Relaxed structures from a DFT study of InN (P63mc) with C on 6.25% of the In sites (2.0×10²¹ cm⁻³); periodic array of neutral dopants, at the undoped r2SCAN lattice

They can include metastable forms, forms that only their symmetry keeps from distorting, and reference structures, such as a clean host or a free molecule. Many lattices were held, and may come from another functional.

A doped cell (1 C, 15 In and 16 N atoms), relaxed in r2SCAN on the undoped crystal's lattice:
32
Lattice="3.5474 -6.1444 0 -3.5474 -6.1444 0 0 0 -11.4437" pbc="T T T"
In 0 -10.244 -11.4
In 0 -4.198 -11.406
N -1.841 -7.081 -9.308
N 1.841 -7.081 -9.308
N 0 -10.064 -9.206
N 0 -4.181 -9.162
In 0 -7.954 -8.581
In 0 -2.082 -8.639
In -1.874 -5.076 -8.437
In 1.874 -5.076 -8.437
N 0 -6.817 -6.682
N 0 -2.215 -6.447
N -2.34 -4.977 -6.109
N 2.34 -4.977 -6.109
In -1.852 -7.208 -5.732
In 1.852 -7.208 -5.732
In 0 -4.311 -5.735
C 0 -10.87 -5.478
N 0 -10.534 -4.075
N -1.794 -7.325 -3.585
N 1.794 -7.325 -3.585
N 0 -4.253 -3.591
In 0 -8.335 -2.981
In -1.791 -5.244 -2.941
In 1.791 -5.244 -2.941
In 0 -2.217 -2.848
N 0 -8.241 -0.792
N -1.81 -5.142 -0.764
N 1.81 -5.142 -0.764
N 0 -2.148 -0.683
In -1.788 -7.198 -0.046
In 1.788 -7.198 -0.046

A doped cell (In15CN16), relaxed in r2SCAN on the undoped crystal's lattice:
{"group": "P3m1", "cell": {"a": 7.095, "c": 11.444}, "sites": [["C", "1b", "1/3", "2/3", 0.5542], ["In", "1a", 0, 0, 0.2494], ["In", "1a", 0, 0, 0.7477], ["In", "1b", "1/3", "2/3", 0.0198], ["In", "3d", 0.0131, 0.5066, 0.7527], ["In", "3d", 0.3316, 0.1658, 0.5011], ["In", "3d", 0.3353, 0.1677, 0.9963], ["In", "3d", 0.5004, 0.0007, 0.2507], ["N", "1a", 0, 0, 0.0574], ["N", "1a", 0, 0, 0.5594], ["N", "1b", "1/3", "2/3", 0.2728], ["N", "1b", "1/3", "2/3", 0.8266], ["N", "3d", 0.1034, 0.5517, 0.5609], ["N", "3d", 0.3338, 0.1669, 0.3136], ["N", "3d", 0.3358, 0.1679, 0.802], ["N", "3d", 0.5048, 0.0095, 0.0579]]}
